In4Al2P3Sb3 (P3m1); MACE-MPA-0 (machine-learned potential) (remark: without LO-TO splitting); top zone-centre optical mode 399 cm^-1
CdAgCuGeS2Te2 (C2, #5); HSE06; electron effective mass 0.12 m_e
MgZn2O3 (I4/mmm), -1.6% biaxial strain in the (001) plane; MS-B86bl; computed lowest direct band-gap energy E_dir 2.783 eV; vs expt.: MgZn2O3 (alloy, P63mc): band gap = 3.99 eV (film, optical transmission)
Y2B3C (Imm2, #44); r2SCAN-L; D(E) averaged from about 0.2 eV below to about 0.2 eV above EF 0.232 states/eV per atom
BiCrO3 (bismuth chromite) (R3c, #161); vdW-DF-cx; maximum local spin moment 2.688 Bohr magnetons; vs expt.: BiCrO3 (monoclinic distorted perovskite, C2/c): ordered moment = 2.55 μB (powder, for Cr, neutron diffraction)
Ni2CoMn3 (P4/mmm, #123); HSE06; net magnetic moment μ 2.4 μB per atom
AlZnCuNi (P4mm, #99); PET-OMat-S (machine-learned potential); E_f -0.3 eV per atom
CaCs2Br2I2 (I4/mmm, #139); r²SCAN; total (electronic + ionic) dielectric constant 6
MgO (P3m1); rigid-ion Morse (force field); volume per atom 12 Å3/atom; vs expt.: MgO (Fm-3m): volume = 9.34 Å³/atom (diffraction)
Au3Ta (P4/mmm, #123); vdW-DF3-opt2; D(E) averaged from about 0.2 eV below to about 0.2 eV above EF 0.544 states/eV per atom; mean Fermi velocity ⟨vF⟩ 6.445 10⁵ m/s
beta-WB (Cmcm), +1% uniaxial strain along [001]; r²SCAN; lowest optical phonon frequency at Γ (imaginary shown as negative) 159.2 cm^-1
Y2Si (I4/mcm, #140); LDA; D(E) averaged from about 0.2 eV below to about 0.2 eV above EF 1.593 states/eV per atom